DFT results

RbK2H2F (I4/mmm) (+1.5% biaxial strain in the (001) plane, other dimensions held) was studied in optB88-vdW, where its strain energy per atom equals 1.200 meV/atom and its mean biaxial stress (tension positive) equals 0.750 GPa.
hexagonal ZrYB4 (P6/mmm) was studied in HSE12, where its lowest q = 0 optical phonon frequency ν_opt (minus sign if imaginary) equals 201.2 cm⁻¹.
Within r2SCAN, rhombohedral PbGe3O8 (R-3) (remark: doubtful) is found to have an orientationally averaged effective hole mass (harmonic average) of 1.999 m_e.
Within SG4, tetragonal SrBa2SiO5 (I4/mcm) is found to have an ε∞ (isotropic average) of 3.765, a mean long-wavelength refractive index of 1.940 and a ne − no of -0.030.
cubic VRbCl6 (F-43m) was studied in r2SCAN, where its volume equals 29.7 Å3/atom.
cubic PbOsNbLi (F-43m) was studied in HSE06, where its volume equals 16.3 Å3/atom.
trigonal MgCa5Te6 (P31m) was studied in r2SCAN, where its electron effective mass m* equals 0.52 m_e.
Within HSE06, trigonal V2TiSiC4 (P3m1) (in the TiMo2SiC4 lattice) is found to have a near-Fermi-level density of states (DOS, window half-width ≈ 0.2 eV) of 0.290 states/eV per atom.
infinite-layer NiLaO2 was studied in LDA+U (remark: doubtful; without LO-TO splitting), where its maximum zone-center phonon frequency (no LO-TO splitting) equals 572 cm⁻¹.
rhombohedral InScNa2Br6 (R3) was studied in HSEsol+SOC, where its computed band gap equals 3.30 eV.
Sr4As2ClBr (P2/m) was studied in HSE12s, where its computed band gap equals 2.00 eV.
rhombohedral Nb5TiC3 (R3) was studied in r2SCAN, where its volume equals 13.9 Å3/atom.
monoclinic Sn2Pb2Se2TeS (Cm) (uniaxially strained by -0.8% along [010]) was studied in HSE06, where its lowest q = 0 optical phonon frequency ν_opt (minus sign if imaginary) equals 31.19 cm⁻¹.
Within PBEsol, In3AlP4 (R3m) (+0.75% shear strain between [11-20] and [0001]) is found to have a lowest q = 0 optical phonon frequency ν_opt (minus sign if imaginary) of 44.32 cm⁻¹.
Within EAM (force field), ZrGa2-type Al2Ti ((100)-plane biaxial strain: -2%) is found to have a volume of 16.3 Å3/atom. In the lab, unstrained Al2Ti (Cmmm) shows a volume of 16.09 Å³/atom (diffraction).
Within r²SCAN-L, HfPdZnSi2 (I-4m2) is found to have a computed band gap of 0.00 eV.
Within r2SCAN, Pt2ZnAl (P4/mmm) is found to have a phonon-induced electrical resistivity parallel to the basal plane at 300 K of 6.705 μΩ·cm, a phonon-limited electrical resistivity ρc at 300 K of 4.255 μΩ·cm, a λe-ph of 0.332 and an electron mean free path at 300 K of 27.02 nm.
Within PBEsol, tetragonal Pt3Au5 (P4/mmm) (remark: without LO-TO splitting) is found to have a maximum zone-center phonon frequency (no LO-TO splitting) of 173 cm⁻¹.
Within PBEsol, tetragonal NbTaTi2N4 (I4/mmm) is found to have a bulk modulus B0 of 325 GPa.
Within r2SCAN, hexagonal AlSe (P6_3/mmc) is found to have a near-Fermi-level density of states (DOS, window half-width ≈ 0.2 eV) of 0.379 states/eV per atom and a Fermi velocity averaged over the Fermi surface of 5.511 10⁵ m/s.
Within PBEsol, MgBeSn2As4 (I-4) is found to have a computed band gap of 0.47 eV.
rhombohedral CuNi2Co (R-3m) was studied in PET-OMat-S (machine-learned potential), where its lowest q = 0 optical phonon frequency ν_opt (minus sign if imaginary) equals 97.06 cm⁻¹.
orthorhombic Sc2Lu2S4BrCl3 (Fmm2) was studied in rVV10 (remark: doubtful), where its orientationally averaged effective hole mass (harmonic average) equals 0.653 m_e.
tetragonal CuBaP (I4_1md) was studied in PBEsol, where its lowest q = 0 optical phonon frequency ν_opt (minus sign if imaginary) equals 77.12 cm⁻¹, its directionally averaged lattice thermal conductivity κL at 300 K equals 2.071 W/(m·K), its lattice contribution to the thermal conductivity normal to the c axis at 300 K equals 2.047 W/(m·K), its c-axis lattice thermal conductivity at 300 K equals 2.120 W/(m·K) and its average lattice thermal conductivity of the isotopically pure crystal at 300 K equals 2.080 W/(m·K).